GeSi$_5$C$_6$ [No. 156]; DFT (PBEsol); compression modulus: 216 GPa
Sn$_2$Ge$_5$Te$_7$ [No. 12]; PET-OMAD-S (machine-learned potential); compression modulus: 47 GPa
InGa$_2$PBi$_2$ [No. 119]; DFT-LDA; compression modulus: 52 GPa
Cd2Sn2GeO8 [C2/m]; MACE-MPA-0 (machine-learned potential); compression modulus: 110 GPa
Y$_2$Ge$_2$O$_7$ [No. 12]; DFT (PBEsol); compression modulus: 128 GPa
4H-Si [P63/mmc]; r2SCAN meta-GGA; compression modulus: 98 GPa; vs experimental value: Si (cubic): bulk modulus = 97.6 GPa (single crystal, 298 K, from elastic constants, polynomial fit at zero pressure, picosecond acoustics)
GaBP2 [P-4m2]; MACE-MPA-0 (machine-learned potential); compression modulus: 96 GPa
Ni2PtPd [Pmmm]; SevenNet-0 (machine-learned potential); compression modulus: 217 GPa
SnTe [No. 166], constrained to the GeTe lattice; PET-MAD-S 1.6 (machine-learned potential); compression modulus: 76 GPa; vs experimental value: unstrained SnTe (cubic, Fm-3m): bulk modulus = 43.3 GPa (single crystal, 250 K, from single-crystal elastic constants)
V$_3$Nb$_2$C$_5$ [No. 139]; PET-MAD-S 1.6 (machine-learned potential); compression modulus: 251 GPa
bcc Nb; r2SCAN meta-GGA; compression modulus: 179 GPa; vs experimental value: bulk modulus = 170.2 GPa (300 K)
FeSe [Fm-3m]; PET-OMat-S (machine-learned potential) (remark: not the ground state); compression modulus: 110 GPa; vs experimental value: FeSe (tetragonal, P4/nmm): bulk modulus = 30 GPa (high-pressure X-ray diffraction)
PdFeCoNi [No. 25]; MACE-MPA-0 (machine-learned potential); compression modulus: 164 GPa
InGaS$_2$ [No. 160]; PBE+D3; compression modulus: 31 GPa
CoPtNi$_2$ [No. 10]; SevenNet-0 (machine-learned potential); compression modulus: 240 GPa
rhombohedral Bi [R-3m]; DFT-LDA; compression modulus: 43 GPa; vs experimental value: bulk modulus = 31.3 GPa (293 K)